DFT results

Within HSE06, the (11-20) facet of Ca4N2ClI in R-3m, No. 166 (film 9.2 angstroms in thickness) is found to have a calculated energy gap of 1.9 eV.
TiSiGe in Fdd2, No. 43 was studied in TPSS, where its density of states within about 0.4 eV of the Fermi energy equals 0.362 states/eV per atom.
A freestanding sheet of Sb2STe2 in P2/m, No. 10 (number of layers: 1) was studied in SG4, where its electron affinity equals 4.6 eV.
Within r²SCAN, the (10-10) facet of Ca2CdO3 in P-3m1, No. 164 (film 11.7 angstroms in thickness) is found to have an electron affinity of 2.3 eV.
Within PBEsol+D3(BJ), a neutral H interstitial in Cd2ZnSSe2 in P3m1 (36-atom cell, from the pure elements) (remark: doubtful: it includes the strain energy of another functional's geometry) is found to have a formation energy E_f of 1.8 eV.
The (110) facet of double perovskite Ba2YMoO6 (film 11.8 angstroms in thickness) was studied in r²SCAN+SOC, where its work function φ equals 3.0 eV.
The (010) facet of RuBiAs in P2_1/c, No. 14 (film 12.9 angstroms in thickness) was studied in PBEsol, where its work function φ equals 4.5 eV.
The (11-20) facet of Au2Cu3InSn6 in R-3, No. 148 (film 7.5 angstroms in thickness) was studied in HSE06, where its density of states within about 0.2 eV of the Fermi energy equals 0.337 states/eV per atom.
Within PBEsol, a neutral Si vacancy (site 1 of 3) in La2RhNi3Si4 in P-4m2, No. 115 (pure-element reservoirs, 30-atom supercell) is found to have a formation energy E_f of 2.6 eV.
Within PET-MAD-S 1.6 (machine-learned potential), a neutral native Si interstitial in Ba5GaSi2 in I4/mcm, No. 140 (pure-element reservoirs, 32-atom supercell) is found to have a formation energy E_f of 0.2 eV.
NiSe in P6_3/m, No. 176 was studied in r²SCAN, where its volume per atom equals 21 Å3/atom. In the lab, NiSe (P63/mmc) shows a volume of 15.51 Å³/atom (diffraction).
Within HSE06, Pb incorporated on the In sublattice (site 2 of 6) in In6AlP7 in R3m, No. 160 (1-in-18 replacement) (remark: doubtful) is found to have a total spin magnetic moment of the cell of 0.500 Bohr magnetons and a largest single-site spin moment (m_max) of 0.058 Bohr magnetons.
Within TM, the (110) facet of NbRh2Al in P4/mmm, No. 123 (film 6.1 angstroms in thickness) (remark: doubtful: it includes the strain energy of another functional's geometry) is found to have a surface energy of 2.8 J/m2.
Within r²SCAN, TaNbAs4 in P2/m is found to have a Ta–neighbour distance averaged over the 11 closest atoms of 2.862 Å.
Within PBEsol, Ce substituting for La in LaNiO2 in P4/mmm (1 in 8) is found to have an energy of substitution of 0.3 eV.
Within optB88-vdW, Mg8ScPt6 in R-3, No. 148 (remark: doubtful: it includes the strain energy of another functional's geometry) is found to have a formation enthalpy of -0.8 eV per atom.